Calculated properties

vdW-DF3-opt1 gives tetragonal FeAlGe (space group P4₂/mmc, tetragonal) a transverse elastic wave velocity in the polycrystal of 3.677 km s⁻¹ and an elastic-constant Debye temperature TD of 500.2 K.
DFT (LDA) gives wurtzite zinc polonide an average volume per atom of 30 A^3/atom. When ZnPo (F-43m) is measured, the volume is 31.39 Å³/atom (diffraction).
DFT-r2SCAN predicts that monoclinic Pb₃ZrTi₂O₉ (space group Cm, monoclinic) has a cell length a of 10.16 angstrom, a cell length b of 5.635 angstrom, a c of 7.013 angstrom, a ρ of 7.882 g/cm^3, a mean nearest-neighbour (NN) spacing of 2.017 angstrom and a β angle of the conventional unit cell of 92.49 deg.
WC gives hexagonal Mg₆AgGa₂ (space group P-62m, hexagonal) (on the lattice of Mg6CuGa2) an electronic DOS in a window of about ±0.2 eV centered on the Fermi energy of 0.358 states/eV per atom.
optB88-vdW predicts that hexagonal PuRhAl (space group P-62m, hexagonal) (remark: not the ground state; doubtful: it includes the strain energy of another functional's geometry) has a heat of formation of -0.8 eV/atom.
DFT-PBEsol predicts that hexagonal Hf₂AlC (space group P6₃/mmc, hexagonal) (on the lattice of Ta2AlC) has a bulk modulus of 242 GPa.
DFT-r2SCAN predicts that orthorhombic Hf₆Zn₄CdSi (space group Cmmm, orthorhombic) has an electronic DOS in a window of about ±0.4 eV centered on the Fermi energy of 0.670 states/eV per atom, an arithmetic mean of the Voigt and Reuss shear moduli of 39.38 GPa, a Hill Young's modulus EH of 106.3 GPa, a Poisson's ratio (Voigt–Reuss–Hill average) of 0.349, an aggregate compressional wave velocity VP of 3.882 km s⁻¹ and a transverse elastic wave velocity in the polycrystal of 1.869 km s⁻¹.
r²SCAN+rVV10 gives trigonal Mo₃Ti₂Se₇Te₃ (space group P3m1, trigonal) an average volume per atom of 23 A^3/atom.
DFT-PBEsol gives orthorhombic Ge₃Nb₃N₄O₆ (space group Amm2, orthorhombic) an average volume per atom of 12 A^3/atom.
DFT (LDA) predicts that tetragonal Ta₂WAl (space group P4/mmm, tetragonal) has an elastic-constant Debye temperature TD of 328.6 K.
SevenNet-l3i5 (machine-learned potential) gives tetragonal Ag₇Cu (space group I4/mmm, tetragonal) (remark: without LO-TO splitting) a highest-frequency Γ mode without LO–TO splitting of 164 cm^-1.
DFT-r2SCAN gives tetragonal SnSi₂ (space group I4/mmm, tetragonal) an average volume per atom of 20 A^3/atom.
DFT (LDA) predicts that tetragonal YFeB (space group P4/nmm, tetragonal) (+1% biaxial strain in the (001) plane) has an electronic DOS in a window of about ±0.2 eV centered on the Fermi energy of 1.077 states/eV per atom and a maximum site-projected spin moment of 0.000 Bohr magnetons.
PBEsol+D3(BJ) predicts that triclinic C₁₈H₁₄O₂Se₂ (space group P-1, triclinic) (+0.75% biaxial strain in the (010) plane) has a calculated Eg of 0.7 eV.
DFT (LDA) predicts that CeAuGe (space group P63mc) (remark: doubtful: the average over energy may be far from the value at the Fermi level itself, and can even change the other way) has an electronic DOS in a window of about ±0.2 eV centered on the Fermi energy of 3.381 states/eV per atom.
rVV10 gives tetragonal Mg₂GeTe₄ (space group I-42m, tetragonal) an average volume per atom of 35 A^3/atom.
DFT-r2SCAN predicts that Hf2Zr2N3 (space group R3m) (+0.8% uniaxial strain along [0001]) has a cell length a of 3.200 angstrom, a c of 32.09 angstrom, a ρ of 10.18 g/cm^3, a mean nearest-neighbour (NN) spacing of 2.262 angstrom, a min. N–1NN distance of 2.223 angstrom and a d_max from N to its first coordination shell of 2.305 angstrom.
TASK predicts that monoclinic Sr₄GeSeBr₂ (space group P2/m, monoclinic) has a median optical transition energy E_med of 5.459 eV.
DFT-r2SCAN gives tetragonal Sr₂Ca₂Bi₂Se (space group I4/mmm, tetragonal) (at 2 GPa) a median optical transition energy E_med of 3.229 eV.
PBEsol+DMFT gives RhCo2Ru2Al5 (space group P4/mmm) a maximum long-time d-shell magnetic moment in the paramagnetic phase of 0.132 Bohr magnetons, a largest instantaneous d-shell magnetic moment of 1.374 Bohr magnetons and a mass enhancement factor of 1.233.
DFT-HSE06 gives TiSn3O8 (space group Immm) (+2% biaxial strain in the (001) plane, other dimensions held) a calculated lowest direct bandgap of 3.397 eV, a mh* (harmonic average over directions) of 1.581 m_0, an E_strain of 15.90 meV per atom and a mean in-plane stress (negative in compression) of 10.97 GPa.
r²SCAN+rVV10 gives orthorhombic MgZrSc₅Sn (space group Amm2, orthorhombic) (remark: doubtful: it includes the strain energy of another functional's geometry) a heat of formation of -0.2 eV/atom.
TPSS gives 15R-zinc monosulfide (+1.5% biaxial strain in the (0001) plane) a mh* (harmonic average over directions) of 0.419 m_0. In experiments on unstrained ZnS (phase not stated), the hole mass is 0.58 m_e (300 K, zincblende and wurtzite not distinguished).
DFT (LDA) predicts that tetragonal NpGa₃ (space group P4/mmm, tetragonal) (remark: not the ground state) has an electronic DOS in a window of about ±0.4 eV centered on the Fermi energy of 1.822 states/eV per atom and a maximum site-projected spin moment of 3.284 Bohr magnetons. In the lab, NpGa3 (Pm-3m) shows an ordered moment of 1.5 μB (for Np, Mössbauer spectroscopy).
DFT-PBEsol predicts that cubic LaAu (space group Pm-3m, cubic) has an average volume per atom of 26 A^3/atom.
PBEsol+SOC gives trigonal V₂Ti₄C₃N₃ (space group P3m1, trigonal) a total magnetic moment per atom of 0.2 Bohr magnetons per atom.
DFT-PBEsol predicts that orthorhombic CdHg₃MgSe₅ (space group Imm2, orthorhombic) (at 3 GPa) (remark: doubtful) has an imaginary refractive index (589 nm) of 0.832.
DFT-PBEsol predicts that NaLaNiCuAs2 (space group P-6m2) (-1.6% biaxial strain in the (0001) plane) has an electronic DOS in a window of about ±0.4 eV centered on the Fermi energy of 0.492 states/eV per atom, an E_strain of 6.835 meV per atom and a mean in-plane stress (negative in compression) of -3.521 GPa.
DFT-PBEsol predicts that cubic Ru₂FeAl (space group Fm-3m, cubic) (+0.8% biaxial strain in the (110) plane) (remark: not the ground state) has a total magnetic moment per atom of 0.8 Bohr magnetons per atom.
DFT-PBEsol gives tetragonal holmium monoselenide (space group I4/mmm, tetragonal) (+3% uniaxial strain along [100], other dimensions held) (remark: doubtful) an electronic DOS in a window of about ±0.4 eV centered on the Fermi energy of 2.784 states/eV per atom and an E_strain of -15.21 meV per atom.
DFT-PBEsol predicts that hexagonal zinc monoselenide (space group P6₃/mmc, hexagonal) has an electronic DOS in a window of about ±0.2 eV centered on the Fermi energy of 0.157 states/eV per atom, an avg. Fermi velocity vF of 3.542 10⁵ m/s and an energy difference ΔE vs. the rock salt (B1) structure of 13.99 meV per atom.
DFT-r2SCAN predicts that Ti3MoAl2 (space group Cmmm) has an average volume per atom of 16 A^3/atom.